First-principles data

| Crystal | Space group | measured | Theory | Shear modulus [GPa] | Elastic modulus (E) [GPa] |
|---|---|---|---|---|---|
| YAs₅O₁₄ | Pnma | - | DFT (r2SCAN) | 22 | 57 |
| InLa₂Sb₄ | P4̄m2 | - | DFT (PBEsol) | 30 | 77 |
| Sn₂CdAs₂ | R3̄m | - | r²SCAN+rVV10 | 27 | 70 |
| Pd₂LaBaAs₂ | P3̄m1 | - | DFT (r2SCAN) | 35 | 90 |
| AuBaSi | P6̄m2 | - | DFT (r2SCAN) | 26 | 67 |
| Sc₅Si₂Bi₂ | Cmce | - | DFT (r2SCAN) | 45 | 112 |
| Zn₂CdMg₂Se₅ | C2 | - | DFT (r2SCAN) | 21 | 56 |
| Zr₈GeSi₇ | P1̄ | - | DFT (r2SCAN) | 96 | 236 |
| rock-salt YN | Fm3̄m | - | DFT (r2SCAN) | 129 | 308 |
| SrGeO₃ | R3̄ | - | DFT (r2SCAN) | 56 | 149 |
| Sr6Y3Cu8FeO22 | Pmm2 | - | r²SCAN+U | 59 | 156 |
| NbTi₃C₄ | Pm3̄m | Ti0.75Nb0.25C (alloy, Fm-3m): Young's modulus = 497 GPa (nanoindentation) | DFT (r2SCAN) | 209 | 501 |
| Pd₃Tm₄Ge | Pmm2 | - | DFT (r2SCAN) | 28 | 77 |
| Hf2Sb3Te | Pnnm | - | r²SCAN+rVV10 | 45 | 116 |
| Li2NiSn2 | I41/amd | - | DFT (r2SCAN) | 34 | 85 |
| Ru₆Ca₄O₁₉ | I23 | - | DFT (r2SCAN) | 37 | 100 |
| Nb2RuB2 | P4/mnc | - | DFT (PBEsol) | 160 | 404 |
| ErNa₂KI₆ | C2 | - | r²SCAN+rVV10 | 7 | 17 |
| M'-TaLuO₄ | - | - | DFT (r2SCAN) | 70 | 180 |
| Al₂CTe | I4̄2d | - | r²SCAN+rVV10 | 60 | 148 |
| Pd₂La₂O₇ | Fd3̄m | - | r²SCAN+rVV10 | 77 | 203 |
| monazite-type BiPO₄ | - | - | r²SCAN+rVV10 | 53 | 138 |
| Zr2CuAl5 | Pbam | - | DFT (r2SCAN) | 88 | 210 |
| Y₆Se₂S₃ | R3̄m | - | r²SCAN+rVV10 | 42 | 107 |
| Pt₄Ba₈K | C2/m | - | DFT (r2SCAN) | 7 | 17 |
| half-Heusler SnPtMn | F4̄3m | - | DFT (r2SCAN) | 31 | 84 |
| Sn₅Yb₃ | Cmcm | - | DFT (r2SCAN) | 23 | 60 |
| PbGe₃ | P4̄m2 | - | DFT (r2SCAN) | 33 | 81 |
| Tl₃AsSe₃ | R3m | - | r²SCAN+rVV10 | 8 | 21 |
| WMg₂O₅ | Cmcm | - | DFT (r2SCAN) | 63 | 163 |
| NiNbAs₂ | Pnma | - | DFT (r2SCAN) | 84 | 215 |
| MoDyO₄Br | P1̄ | - | DFT (r2SCAN) | 21 | 52 |